- Ti₆AlSiC₄ (space group P6̄m2), under uniaxial strain of -1% in the [11̄00] direction: DFT (PBE) near-Fermi-level density of states (DOS, window half-width ≈ 0.4 eV) 0.325 states/eV per atom, E_strain 1.317 meV atom⁻¹, σ (uniaxial, tension positive) -3.264 GPa
- ScBa₂Cu₃O₇ (space group Pmmm): revTPSS (remark: doubtful) near-Fermi-level density of states (DOS, window half-width ≈ 0.4 eV) 0.271 states/eV per atom
- Hf₃Ti₄N₇ (space group Immm), shear strain of +3.6% between the [100] and [010] directions: r2SCAN meta-GGA near-Fermi-level density of states (DOS, window half-width ≈ 0.4 eV) 0.368 states/eV per atom, E_strain 6.747 meV atom⁻¹, shearing stress (τ) 5.694 GPa
- Be₁₂Co (space group I4/mmm), (001) biaxial strain, ε = -1.5%: DFT (PBEsol) near-Fermi-level density of states (DOS, window half-width ≈ 0.4 eV) 0.166 states/eV per atom, E_strain 4.309 meV atom⁻¹, average in-plane stress (σxx + σyy)/2 (tensile > 0) -5.816 GPa
- ZrTa₂Nb₃N₆ (space group C2/m), P = 12 GPa: DFT (PBEsol) near-Fermi-level density of states (DOS, window half-width ≈ 0.4 eV) 0.388 states/eV per atom
- SrCaNi₅Zn₅ (space group Cmm2), under uniaxial strain of +3% in the [100] direction: TPSS near-Fermi-level density of states (DOS, window half-width ≈ 0.4 eV) 0.549 states/eV per atom, E_strain 2.307 meV atom⁻¹, σ (uniaxial, tension positive) 3.165 GPa
- Co₂Ir₂NiCu₃ (space group P1): DFT (PBE) near-Fermi-level density of states (DOS, window half-width ≈ 0.4 eV) 1.105 states/eV per atom, DOS spin polarization near EF -37.28 %, maximum atom-resolved spin moment 1.832 μ_B
- FeGe2 (space group Fmmm): DFT (PBEsol) near-Fermi-level density of states (DOS, window half-width ≈ 0.4 eV) 0.472 states/eV per atom, maximum atom-resolved spin moment 1.266 μ_B; vs lab value: FeGe2 (tetragonal Al2Cu type, I4/mcm): ordered moment 1.2 μB (for Fe)
- ordered W₀.₆Mo₀.₄Si₂ (space group C2/m): vdW-DF-C09 near-Fermi-level density of states (DOS, window half-width ≈ 0.4 eV) 0.117 states/eV per atom
- SnCdSSe (space group P4/mmm): r2SCAN+rVV10 near-Fermi-level density of states (DOS, window half-width ≈ 0.4 eV) 0.145 states/eV per atom
- Mg₅Co₉P₇ (space group P6̄), under uniaxial strain of +2% in the [0001] direction: DFT (PBEsol) near-Fermi-level density of states (DOS, window half-width ≈ 0.4 eV) 0.644 states/eV per atom, E_strain 2.584 meV atom⁻¹, σ (uniaxial, tension positive) 3.349 GPa
- Cu₇AuIn₄ (space group P6̄m2), P = 8 GPa: DFT (PBEsol) near-Fermi-level density of states (DOS, window half-width ≈ 0.4 eV) 0.200 states/eV per atom
- NbTiSi4 (space group C2/m), on the lattice of ZrTiSi4: DFT (PBE) near-Fermi-level density of states (DOS, window half-width ≈ 0.4 eV) 0.421 states/eV per atom
- ordered Zr₀.₂₅Ti₁.₇₅N (space group Cm), ε_biax = +2% in the (001) plane, all other strains zero: DFT-LDA near-Fermi-level density of states (DOS, window half-width ≈ 0.4 eV) 0.556 states/eV per atom
- Hf3CN2 (space group P6322), +0.8% biaxial strain in the (0001) plane: TPSS near-Fermi-level density of states (DOS, window half-width ≈ 0.4 eV) 0.281 states/eV per atom
- Mo₃ReS₅Se₃ (space group P3m1), under uniaxial strain of +2.4% in the [112̄0] direction: r2SCAN+D3(BJ) near-Fermi-level density of states (DOS, window half-width ≈ 0.4 eV) 0.295 states/eV per atom, E_strain 4.506 meV atom⁻¹, σ (uniaxial, tension positive) 2.959 GPa
- Zr₂Al₃C₄ (space group P6₃/mmc), ε_biax = +2% in the (112̄0) plane, all other strains zero: DFT (PBE) near-Fermi-level density of states (DOS, window half-width ≈ 0.4 eV) 0.117 states/eV per atom, E_strain 12.98 meV atom⁻¹, average in-plane stress (σxx + σyy)/2 (tensile > 0) 8.325 GPa
- RhCoAs (space group Pnma): DFT (PBEsol) near-Fermi-level density of states (DOS, window half-width ≈ 0.4 eV) 0.859 states/eV per atom, DOS spin polarization near EF -21.44 %, maximum atom-resolved spin moment 0.358 μ_B
- MoTa2VO8 (space group Cm), +1% biaxial strain in the (001) plane, other dimensions held: r2SCAN meta-GGA near-Fermi-level density of states (DOS, window half-width ≈ 0.4 eV) 0.199 states/eV per atom, DOS spin polarization near EF -2.54 %, maximum atom-resolved spin moment 1.665 μ_B
- SnSi₅C₄Ge₂ (space group P3m1): DFT (PBE) near-Fermi-level density of states (DOS, window half-width ≈ 0.4 eV) 0.167 states/eV per atom
- ZrTi₆PtSi₈ (space group Pm): rSCAN near-Fermi-level density of states (DOS, window half-width ≈ 0.4 eV) 0.486 states/eV per atom
- Pb₃ZrNb₂O₉ (space group Pm): DFT (PBEsol) near-Fermi-level density of states (DOS, window half-width ≈ 0.4 eV) 0.294 states/eV per atom
- Fe (space group I4/mmm): DFT (PBE) near-Fermi-level density of states (DOS, window half-width ≈ 0.4 eV) 1.259 states/eV per atom, maximum atom-resolved spin moment 1.547 μ_B; vs lab value: Fe (γ (fcc), Fm-3m): ordered moment 0.7 μB (for Fe, approximate, metastable γ-Fe at low temperature)
- WVSe₂Te₂ (space group P6̄m2), alternating spin-up and spin-down (101̄0) planes: rev-vdW-DF2 near-Fermi-level density of states (DOS, window half-width ≈ 0.4 eV) 0.536 states/eV per atom, maximum atom-resolved spin moment 0.327 μ_B, ΔE with respect to the FM-initialized state 27.48 meV per V atom
- InCuO (space group Cmme): DFT (PBE) near-Fermi-level density of states (DOS, window half-width ≈ 0.4 eV) 0.157 states/eV per atom
- Nb₂WMoSe₈ (space group Imm2): PBE+D3(BJ) near-Fermi-level density of states (DOS, window half-width ≈ 0.4 eV) 0.396 states/eV per atom
- Pt₂ZnSe₃ (space group P3̄m1): DFT-LDA near-Fermi-level density of states (DOS, window half-width ≈ 0.4 eV) 0.154 states/eV per atom
- GeSi6C7 (space group R3m), at 3 GPa: GFN1-xTB (tight binding) near-Fermi-level density of states (DOS, window half-width ≈ 0.4 eV) 0.227 states/eV per atom
- K₄CrPtF₁₂ (space group R3̄m), (0001) biaxial strain, ε = +1.5%: DFT (PBEsol) (remark: doubtful) near-Fermi-level density of states (DOS, window half-width ≈ 0.4 eV) 0.220 states/eV per atom, DOS spin polarization near EF 96.65 %
- TbIrSi2 (space group Immm), -1% uniaxial strain along [100]: DFT (PBE) (remark: doubtful) near-Fermi-level density of states (DOS, window half-width ≈ 0.4 eV) 1.352 states/eV per atom, DOS spin polarization near EF -72.44 %
- Pt₇PdGeSi₇ (space group Pm), under uniaxial strain of +0.75% in the [001] direction: r2SCAN meta-GGA near-Fermi-level density of states (DOS, window half-width ≈ 0.4 eV) 0.260 states/eV per atom, E_strain 0.460 meV atom⁻¹, σ (uniaxial, tension positive) 1.363 GPa
- Ba₄Bi₃ (space group I4̄3d): r2SCAN+rVV10 (remark: doubtful) near-Fermi-level density of states (DOS, window half-width ≈ 0.4 eV) 0.626 states/eV per atom